DFT-r2SCAN run on L21 MnRu2Si finished: net magnetic moment μ = 0.00 μB per atom
r²SCANh run on LiAlO2 (space group I-42d) finished: net magnetic moment μ = 0.00 μB per atom
DFT-r2SCAN run on Ga5Fe11Mn4 (space group P4/m) finished: volume per atom = 12.5 A^3/atom
DFT-HSE06 run on AgNa2Cl3 (space group P-3m1) finished: theoretical minimum direct band gap = 3.63 eV
DFT-r2SCAN run on GaBe3Cr2 (space group R-3m) finished: max. atomic moment = 2.90 μB, magnetization = 0.00 T, magnitude of the spin polarisation of the Fermi-level density of states = 0.0 %, E(lowest non-FM order) − E(FM) = -304 meV per magnetic atom
DFT-PBEsol run on copper metaphosphate (CuP2O6) (space group C2/c) (remark: the magnetic order is undecided) finished: max. atomic moment = 0.67 μB, magnetization = 0.10 T, E(lowest non-FM order) − E(FM) = 1 meV per magnetic atom
a fit to the RPA's screening (on r²SCAN's bands) run on AlBe2CuSe4 (space group Pc) finished: range-separation parameter = 1.25 Å⁻¹
DFT-r2SCAN run on NbRhBa2O6 (space group Cmcm) finished: net magnetic moment μ = 0.00 μB per atom
DFT-PBE run on LaV2B6 (space group Immm) finished: ρ = 5.61 g cm⁻³, decomposition energy (negative if stable) = 42 meV/atom, cohesive energy (E_coh) = 6.49 eV per atom, density of states at the Fermi level = 0.46 per eV per atom
r²SCAN+rVV10 run on Pd5Cl14 (space group C2/m) finished: volume per atom = 22.9 A^3/atom
RPBE against the same mixture run on MnPO3F (space group P6_3mc), compare: mixture finished: energy above the competing-phase mixture (RPBE) = 33 meV/atom
r²SCAN+rVV10 run on ZrSnF6 (space group P2/c) finished: volume per atom = 13.4 A^3/atom [observed: volume 13.83 Å³/atom (295 K, diffraction)]
DFT-r2SCAN run on CoFe3N (space group Pm-3m) finished: E_f = -0.02 eV per atom
r²SCAN+U run on lithium chromate(V) (Li3CrO4) (space group Pmn2_1) finished: net magnetic moment μ = 0.12 μB per atom
r²SCAN+U run on Cr2ZnF12 (space group R-3) finished: ρ = 3.54 g cm⁻³, decomposition energy (negative if stable) = 7 meV/atom
DFT-r2SCAN run on RbFeHfF7 (space group Amm2) finished: E_f = -3.35 eV per atom
DFT-r2SCAN run on Li8Sb2O9 (space group P-1) finished: ρ = 3.89 g cm⁻³, decomposition energy (negative if stable) = 20 meV/atom, cohesive energy (E_coh) = 4.29 eV per atom
DFT-HSE06 run on PaCsSe3 (space group Pm-3m) finished: theoretical minimum direct band gap = 1.58 eV
DFT-HSE06 run on beta-pentalithium aluminate finished: E_f = -2.29 eV per atom
DFT-r2SCAN run on Sn3Pt2RhLu3 (space group P-62m) finished: net magnetic moment μ = 0.00 μB per atom
DFT-r2SCAN run on ReCrW2B4 (space group Pmm2) finished: max. atomic moment = 1.97 μB, magnetization = 0.00 T, magnitude of the spin polarisation of the Fermi-level density of states = 0.0 %, E(lowest non-FM order) − E(FM) = -30 meV per magnetic atom
DFT-HSE06 run on sodium oxalate (Na2C2O4) (space group P2_1/c) finished: theoretical minimum direct band gap = 5.19 eV
r²SCAN+D4 run on TaAsF8 (space group P21/m) finished: ρ = 4.54 g cm⁻³, decomposition energy (negative if stable) = 33 meV/atom
DD-RSH-CAM with spin-orbit coupling run on LuKP2S6 (space group P312) finished: theoretical bandgap energy = 4.99 eV
DFT-r2SCAN run on Y5Na2Rb3O10 (space group P-1) finished: ρ = 4.66 g cm⁻³, cohesive energy (E_coh) = 5.61 eV per atom
r²SCAN+U run on Fe2Ba7O10 (space group I4/mmm) finished: max. atomic moment = 3.73 μB, magnetization = 0.00 T, E(lowest non-FM order) − E(FM) = -183 meV per magnetic atom
DFT-r2SCAN run on Ba2ScReO6 (space group Fm-3m) finished: bulk modulus K = 166 GPa
DFT-HSE06 run on W2TlNaRb2O8 (space group P-3m1) finished: theoretical bandgap energy = 6.07 eV
DFT-r2SCAN run on AlPtSc (space group P-62m) finished: volume per atom = 17.5 A^3/atom
r²SCAN+U run on CoFe5O8 (space group C2/m) finished: ρ = 5.19 g cm⁻³, decomposition energy (negative if stable) = -1 meV/atom
r²SCAN+U run on FeRbF5 (space group Cm) finished: E_f = -2.43 eV per atom
a learned potential, on a structure that the potential relaxed and DFT didn't run on PbLi2S2 (space group P3m1) finished: MLIP-relaxed volume (no DFT relaxation) = 20.59 A^3/atom, energy of formation ΔEf from a machine-learned interatomic potential at the geometry optimized with that potential rather than DFT = -1.030 eV per atom, ML-potential decomposition energy (negative if stable, structure relaxed by the potential and not by DFT) = 106 meV/atom